r2SCAN gives OsRuBaO6 (P-6c2, No. 188) a formation energy from the elements of -1.7 eV/atom. r2SCAN+U gives Ni6Sb2O11 (P-1) a crystallographic density D_x of 6.20 g/cm^3. r2SCAN predicts that B9O (Cmcm, No. 63) has a magnetic moment of 0.0 μB/atom. r2SCAN+rVV10 gives SbSeI (antimony selenoiodide) (C2/m, No. 12) a formation energy from the elements of -0.4 eV/atom. In experiments on SbSeI (Pnma), the formation enthalpy is -77.31 kJ/mol (powder, 298 K, electromotive force).